DFT results

r²SCAN+U run on manaksite (KNaMnSi4O10) finished: electric field gradient Vzz at K = 2.30 ×10²¹ V/m², EFG asymmetry parameter η at the K site = 0.50, absolute value of eQV_zz/h at the potassium nucleus = 3.35 MHz, max. NQR freq. (K) = 1.74 MHz, electric field gradient Vzz at Na = -1.53 ×10²¹ V/m², EFG asymmetry parameter η at the Na site = 0.93
r²SCAN+U+rVV10 run on CsKMoBr6 (P312, no. 149) finished: electric field gradient Vzz at Br = 28.3 ×10²¹ V/m², EFG asymmetry parameter η at the Br site = 0.23, absolute value of eQV_zz/h at the bromine nucleus = 211 MHz, max. NQR freq. (Br) = 106 MHz
r²SCAN+U+rVV10 run on MgMn2I6 (C2/m, no. 12) finished: electric field gradient Vzz at Mg = 0.01 ×10²¹ V/m², EFG asymmetry parameter η at the Mg site = 0.06, absolute value of eQV_zz/h at the magnesium nucleus = 0.047 MHz, max. NQR freq. (Mg) = 0.014 MHz, electric field gradient Vzz at Mn = -0.035 ×10²¹ V/m², EFG asymmetry parameter η at the Mn site = 0.29
r²SCAN run on Ba3RuO6 (P21/c, no. 14) finished: electric field gradient Vzz at Ru = -11.1 ×10²¹ V/m², EFG asymmetry parameter η at the Ru site = 0.05, absolute value of eQV_zz/h at the ruthenium nucleus = 124 MHz, max. NQR freq. (Ru) = 37.1 MHz
r²SCAN run on EuRu(PO4)2 (C2/m) finished: electric field gradient Vzz at Ru = -13.6 ×10²¹ V/m², EFG asymmetry parameter η at the Ru site = 0.07, absolute value of eQV_zz/h at the ruthenium nucleus = 152 MHz, max. NQR freq. (Ru) = 45.5 MHz, electric field gradient Vzz at P = -1.89 ×10²¹ V/m², EFG asymmetry parameter η at the P site = 0.01
r²SCAN run on Sr2Ca(BO3)2 (R-3m) finished: electric field gradient Vzz at O = -4.76 ×10²¹ V/m², EFG asymmetry parameter η at the O site = 0.82, absolute value of eQV_zz/h at the oxygen nucleus = 2.94 MHz, max. NQR freq. (O) = 0.802 MHz
r²SCAN run on LiZn2InS4 (I-42m, no. 121) finished: electric field gradient Vzz at S = -7.86 ×10²¹ V/m², EFG asymmetry parameter η at the S site = 0.60, absolute value of eQV_zz/h at the sulfur nucleus = 13.2 MHz, max. NQR freq. (S) = 6.98 MHz
r²SCAN run on Ni4ZnB (Immm, no. 71) finished: electric field gradient Vzz at Zn = -2.09 ×10²¹ V/m², EFG asymmetry parameter η at the Zn site = 0.02, absolute value of eQV_zz/h at the zinc nucleus = 6.17 MHz, max. NQR freq. (Zn) = 1.85 MHz, electric field gradient Vzz at B = 0.44 ×10²¹ V/m², EFG asymmetry parameter η at the B site = 0.26
r²SCAN run on Fe2GeS4 (Pnma) finished: electric field gradient Vzz at Ge = 1.00 ×10²¹ V/m², EFG asymmetry parameter η at the Ge site = 0.60, absolute value of eQV_zz/h at the germanium nucleus = 4.75 MHz, max. NQR freq. (Ge) = 0.768 MHz
r²SCAN run on Ag2VO2(PO4) (C2/m) finished: electric field gradient Vzz at Ag = -10.1 ×10²¹ V/m², EFG asymmetry parameter η at the Ag site = 0.27, electric field gradient Vzz at V = -4.37 ×10²¹ V/m², EFG asymmetry parameter η at the V site = 0.29, absolute value of eQV_zz/h at the vanadium nucleus = 5.50 MHz, max. NQR freq. (V) = 1.17 MHz
r²SCAN run on Ca3BCNCl2 (Pnma, no. 62) finished: electric field gradient Vzz at B = -3.43 ×10²¹ V/m², EFG asymmetry parameter η at the B site = 0.01, absolute value of eQV_zz/h at the boron nucleus = 3.36 MHz, max. NQR freq. (B) = 1.68 MHz, electric field gradient Vzz at C = -0.98 ×10²¹ V/m², EFG asymmetry parameter η at the C site = 0.27
r²SCAN+rVV10 run on C8H7KO2Se (P21/c, no. 14) finished: electric field gradient Vzz at K = 1.19 ×10²¹ V/m², EFG asymmetry parameter η at the K site = 0.58, absolute value of eQV_zz/h at the potassium nucleus = 1.74 MHz, max. NQR freq. (K) = 0.917 MHz, electric field gradient Vzz at Se = 41.5 ×10²¹ V/m², EFG asymmetry parameter η at the Se site = 0.70
r²SCAN+rVV10 run on Cs2CaAt2Cl2 (I4/mmm, no. 139) finished: electric field gradient Vzz at Cs = 1.71 ×10²¹ V/m², EFG asymmetry parameter η at the Cs site = 0.00, absolute value of eQV_zz/h at the cesium nucleus = 0.142 MHz, max. NQR freq. (Cs) = 0.030 MHz, electric field gradient Vzz at Ca = 0.85 ×10²¹ V/m², EFG asymmetry parameter η at the Ca site = 0.00
r²SCAN run on scheelite-type SrMoO4 (I41/a, no. 88) finished: electric field gradient Vzz at Sr = -3.03 ×10²¹ V/m², EFG asymmetry parameter η at the Sr site = 0.00, absolute value of eQV_zz/h at the strontium nucleus = 22.4 MHz, max. NQR freq. (Sr) = 3.73 MHz, electric field gradient Vzz at Mo = 5.08 ×10²¹ V/m², EFG asymmetry parameter η at the Mo site = 0.00 [lab value: quadrupole coupling = 22.8 MHz (for Sr, for ⁸⁷Sr, by nuclear magnetic resonance, on a powder)]
r²SCAN run on LaNiRhSbP (P4/nmm, no. 129) finished: electric field gradient Vzz at La = 3.76 ×10²¹ V/m², EFG asymmetry parameter η at the La site = 0.00, absolute value of eQV_zz/h at the lanthanum nucleus = 18.7 MHz, max. NQR freq. (La) = 4.01 MHz, electric field gradient Vzz at Ni = -1.35 ×10²¹ V/m², EFG asymmetry parameter η at the Ni site = 0.00
r²SCAN+rVV10 run on Ca2ZnBiAs (P21/m, no. 11) finished: electric field gradient Vzz at Zn = 11.4 ×10²¹ V/m², EFG asymmetry parameter η at the Zn site = 0.56, absolute value of eQV_zz/h at the zinc nucleus = 33.5 MHz, max. NQR freq. (Zn) = 9.54 MHz, electric field gradient Vzz at Bi = -12.6 ×10²¹ V/m², EFG asymmetry parameter η at the Bi site = 0.54
r²SCAN run on Ti3CuAl2N (Fd-3m) finished: electric field gradient Vzz at N = -0.43 ×10²¹ V/m², EFG asymmetry parameter η at the N site = 0.00, absolute value of eQV_zz/h at the nitrogen nucleus = 0.212 MHz, max. NQR freq. (N) = 0.159 MHz
r²SCAN+U run on Sr3YCrO6 (R-3c) finished: electric field gradient Vzz at Sr = 5.08 ×10²¹ V/m², EFG asymmetry parameter η at the Sr site = 0.55, absolute value of eQV_zz/h at the strontium nucleus = 37.5 MHz, max. NQR freq. (Sr) = 6.09 MHz, electric field gradient Vzz at Y = -18.4 ×10²¹ V/m², EFG asymmetry parameter η at the Y site = 0.00
r²SCAN+rVV10 run on C18H10S2 (P21/c, no. 14) finished: electric field gradient Vzz at S = 16.8 ×10²¹ V/m², EFG asymmetry parameter η at the S site = 0.62, absolute value of eQV_zz/h at the sulfur nucleus = 28.2 MHz, max. NQR freq. (S) = 15.0 MHz
r²SCAN run on Y3Sc4Rh4 (Immm) finished: electric field gradient Vzz at Sc = -0.22 ×10²¹ V/m², EFG asymmetry parameter η at the Sc site = 0.10, absolute value of eQV_zz/h at the scandium nucleus = 1.19 MHz, max. NQR freq. (Sc) = 0.255 MHz
r²SCAN run on Mg8Pd2Sn (Imm2, no. 44) finished: electric field gradient Vzz at Pd = -1.41 ×10²¹ V/m², EFG asymmetry parameter η at the Pd site = 0.59, absolute value of eQV_zz/h at the palladium nucleus = 22.5 MHz, max. NQR freq. (Pd) = 6.38 MHz, electric field gradient Vzz at Sn = 1.92 ×10²¹ V/m², EFG asymmetry parameter η at the Sn site = 0.31
r²SCAN+rVV10 run on CsICl4 (C2/c, no. 15) finished: electric field gradient Vzz at Cs = 3.96 ×10²¹ V/m², EFG asymmetry parameter η at the Cs site = 0.69, absolute value of eQV_zz/h at the cesium nucleus = 0.329 MHz, max. NQR freq. (Cs) = 0.067 MHz, electric field gradient Vzz at I = -175 ×10²¹ V/m², EFG asymmetry parameter η at the I site = 0.02
r²SCAN run on VCrFe14 (Cmmm, no. 65) finished: electric field gradient Vzz at V = 2.77 ×10²¹ V/m², EFG asymmetry parameter η at the V site = 0.45, absolute value of eQV_zz/h at the vanadium nucleus = 3.49 MHz, max. NQR freq. (V) = 0.732 MHz, electric field gradient Vzz at Cr = -1.33 ×10²¹ V/m², EFG asymmetry parameter η at the Cr site = 0.85
r²SCAN+rVV10 run on Tl3HfSb3Se8 (R-3m, no. 166) finished: electric field gradient Vzz at Sb = 2.68 ×10²¹ V/m², EFG asymmetry parameter η at the Sb site = 0.69, absolute value of eQV_zz/h at the antimony nucleus = 35.2 MHz, max. NQR freq. (Sb) = 9.81 MHz
r²SCAN+rVV10 run on C6H8Br2Cl4N4Pd (C2/c) finished: electric field gradient Vzz at Br = 85.0 ×10²¹ V/m², EFG asymmetry parameter η at the Br site = 0.05, absolute value of eQV_zz/h at the bromine nucleus = 634 MHz, max. NQR freq. (Br) = 317 MHz
r²SCAN run on K2TlAl3F12 (R-3m, no. 166) finished: electric field gradient Vzz at Al = -3.08 ×10²¹ V/m², EFG asymmetry parameter η at the Al site = 0.04, absolute value of eQV_zz/h at the aluminum nucleus = 10.9 MHz, max. NQR freq. (Al) = 3.28 MHz
r²SCAN+U run on CuCrTaO6 (P42nm, no. 102) finished: electric field gradient Vzz at Cu = -0.21 ×10²¹ V/m², EFG asymmetry parameter η at the Cu site = 0.89, absolute value of eQV_zz/h at the copper nucleus = 1.10 MHz, max. NQR freq. (Cu) = 0.620 MHz, electric field gradient Vzz at Cr = -7.07 ×10²¹ V/m², EFG asymmetry parameter η at the Cr site = 0.53
r²SCAN run on YAu2Zn3 (P6/mmm) finished: electric field gradient Vzz at Y = 7.13 ×10²¹ V/m², EFG asymmetry parameter η at the Y site = 0.00, electric field gradient Vzz at Zn = 4.18 ×10²¹ V/m², EFG asymmetry parameter η at the Zn site = 0.97, absolute value of eQV_zz/h at the zinc nucleus = 12.3 MHz, max. NQR freq. (Zn) = 3.28 MHz
r²SCAN run on Zr4As3 (I-43d, no. 220) finished: electric field gradient Vzz at Zr = 1.97 ×10²¹ V/m², EFG asymmetry parameter η at the Zr site = 0.00, absolute value of eQV_zz/h at the zirconium nucleus = 8.40 MHz, max. NQR freq. (Zr) = 2.52 MHz, electric field gradient Vzz at As = 8.10 ×10²¹ V/m², EFG asymmetry parameter η at the As site = 0.00
r²SCAN+rVV10 run on TaPdSe5 (Cmcm, no. 63) finished: electric field gradient Vzz at Ta = -6.85 ×10²¹ V/m², EFG asymmetry parameter η at the Ta site = 0.47, absolute value of eQV_zz/h at the tantalum nucleus = 525 MHz, max. NQR freq. (Ta) = 110 MHz
r²SCAN+rVV10 run on TiGeTe4 (Cmc21, no. 36) finished: electric field gradient Vzz at Ti = -2.87 ×10²¹ V/m², EFG asymmetry parameter η at the Ti site = 0.26, absolute value of eQV_zz/h at the titanium nucleus = 17.2 MHz, max. NQR freq. (Ti) = 3.65 MHz, electric field gradient Vzz at Ge = -11.0 ×10²¹ V/m², EFG asymmetry parameter η at the Ge site = 0.36
r²SCAN run on MoGaAl (P-1) finished: electric field gradient Vzz at Mo = 3.89 ×10²¹ V/m², EFG asymmetry parameter η at the Mo site = 0.99, absolute value of eQV_zz/h at the molybdenum nucleus = 2.07 MHz, max. NQR freq. (Mo) = 0.549 MHz, electric field gradient Vzz at Ga = 5.98 ×10²¹ V/m², EFG asymmetry parameter η at the Ga site = 0.89